* HfZrVTe$_{6}$ (Cm, No. 8), magnetic moments reversed on every other (110) plane: HSEsol theoretical energy gap 0.0 eV
* CsUZrTe$_{5}$ (Pmma, No. 51), shear strain of +2.25% between the [001] and [010] directions: HISS maximum local spin moment 2.068 μB
* CaIrIn$_{2}$ (Cmcm, No. 63): LDA density of states within about 0.2 eV of the Fermi energy 0.474 states/eV per atom
* Ti2VSi3 (Amm2): r²SCAN longest V–neighbour distance in the first coordination sphere 2.831 angstrom
* Ir$_{3}$Pd (Pmmn, No. 59): HSE volume 14 Å^3/atom
* ZnHfO$_{3}$ (Amm2, No. 38): GW (G₀W₀@HSE06) theoretical energy gap 4.7 eV
* GaNbO4 (Cmmm): r²SCAN ΔE$_{f}$ -2.5 eV atom⁻¹
* rhombohedral CuK₄RbSb₂ (R3̄m): AM05 theoretical minimum direct band gap 1.012 eV
* IrCuZnGa (I-4m2), +1.2% biaxial strain in the (001) plane: TASK density of states within about 0.2 eV of the Fermi energy 0.294 states/eV per atom, average Fermi velocity 7.986 10⁵ m/s
* PbSi$_{5}$CGe$_{5}$ (P3m1, No. 156): MS0 volume 21 Å^3/atom
* Co2P (Fm-3m): LDA volume 11 Å^3/atom; vs lab value: Co2P (Pnma): volume = 10.92 Å³/atom (diffraction)
* Ba$_{2}$TaPt$_{4}$Si$_{3}$ (P-4m2, No. 115): GGA-PBEsol ΔE$_{f}$ -0.7 eV atom⁻¹